First-principles data

HfIr2Ga (space group I4/mmm), under biaxial strain of -1.6% in the (001) plane | DFT-LDA | DOS within ~0.2 eV of EF 0.274 states/eV per atom | Fermi velocity averaged over the Fermi surface 8.127 10⁵ m/s | E_strained − E_unstrained 8.332 meV atom⁻¹ | mean in-plane stress σ∥ (positive = tensile) -5.173 GPa
RbBe4As3 (space group P4/mmm) | DFT-LDA (remark: doubtful: it includes the strain energy of another functional's geometry) | ΔEf -0.26 eV per atom
LiBeAs (space group P6_3mc) | DFT (PBEsol) | hole conductivity effective mass (directional harmonic mean) 0.228 m0 | G_VRH 63.27 GPa | VRH Young's modulus 147.6 GPa | elastic tensor component C11 165.4 GPa | elastic tensor component C12 45.03 GPa
ScPtPdZn (space group I-4m2) | r2SCAN meta-GGA | ρλ perpendicular to the c-axis 30.30 10⁻¹⁶ Ω m² | ρ0 × λ (∥ c) 6.516 10⁻¹⁶ Ω m²
Mg3TiRh4 (space group P4/mmm) | DFT (PBEsol) | incompressibility 149 GPa
TaW2Ga (space group P4/mmm) | HSE06 hybrid DFT | min. optical phonon freq. at Γ (imag. as negative) 120.7 cm-1
HfVAl2 (space group I4/mmm) | MS2 | DOS within ~0.2 eV of EF 0.555 states/eV per atom | Fermi velocity averaged over the Fermi surface 4.234 10⁵ m/s
BaSnO3 (space group R-3) | DFT-LDA | V/N 15.8 Å³/atom; vs experiment: BaSnO3 (Pm-3m): volume = 13.87 Å³/atom (diffraction)
Y2NiZn (space group Amm2) | r2SCAN meta-GGA | ΔEf -0.36 eV per atom
BaHBrCl (space group Pm), under biaxial strain of -1% in the (001) plane | HSE06+BSE | binding energy of the first direct exciton 0.776 eV | refractive index at 589 nm including excitonic effects 1.946
CaCAs2 (space group R-3m) | DFT-LDA | min. optical phonon freq. at Γ (imag. as negative) 96.27 cm-1
B2AsSb (space group P-4m2) | PET-OMat-S (machine-learned potential) | κl,avg (300 K) 255.0 W/m-K | phonon thermal conductivity κph in the plane normal to c at 300 K 292.9 W/m-K | lattice thermal conductivity in the c direction at 300 K 179.1 W/m-K | average lattice thermal conductivity of the isotopically pure crystal at 300 K 324.1 W/m-K